Computed values

GGA-PBEsol run on GaSbSeTe2 (Imm2, orthorhombic), uniaxial strain ∥ [001]: +1% finished: maximum first-shell bond length around gallium = 2.998 Å, average lateral strain = -0.317 %
PW91 run on fct FePt finished: electronic density of states near the Fermi level (within about 0.2 eV) = 0.630 states/eV per atom, average Fermi velocity = 5.259 10⁵ m/s, spin polarization around the Fermi energy = -35.14 %, largest on-site spin moment = 2.881 μ_B; vs expt.: ordered moment = 2.8 μB (for Fe, by neutron diffraction, on a bulk sample)
LAK run on Ni2GeSi (P4/mmm, tetragonal) finished: electronic density of states near the Fermi level (within about 0.2 eV) = 0.549 states/eV per atom, average Fermi velocity = 4.986 10⁵ m/s
GGA-PBE run on Bi3InSe3Te3, sheet (remark: doubtful) finished: conduction band minimum below the vacuum level = 4.86 eV
LDA run on θ-Ni2Si finished: volume per atom = 10.3 Å^3/atom; vs expt.: volume = 10.22 Å³/atom (diffraction)
HSE06@PBE run on HfSn2SiO8 (Cmmm, orthorhombic), (001) in-plane biaxial strain of +1.5% finished: calculated direct band gap = 3.882 eV
PET-MAD-S 1.6 (machine-learned potential) run on SnZnSe2 (R-3m) finished: volume per atom = 22.7 Å^3/atom
GFN1-xTB (tight binding) run on GeSi5N8 (R-3m, rhombohedral), (0001) in-plane biaxial strain of +0.8% finished: E(ε) − E(0) = 1.975 meV/atom, average in-plane normal stress (+ tensile, − compressive) = 4.208 GPa
HSE06@PBE run on SnGe3Se4 (Pm, monoclinic), (001) in-plane biaxial strain of -0.75% finished: calculated bandgap energy = 0.81 eV
GGA-PBE run on Ag2H2OTe (Pm, monoclinic) (remark: doubtful: it includes the strain energy of another functional's geometry) finished: E_form = -0.15 eV per atom
GGA-PBE run on MgCdTe2 (P4/mmm, tetragonal) finished: electronic density of states near the Fermi level (within about 0.2 eV) = 0.256 states/eV per atom, average Fermi velocity = 4.008 10⁵ m/s
GGA-PBEsol run on Ni2SeO (P4/mmm, tetragonal) finished: volume per atom = 12.1 Å^3/atom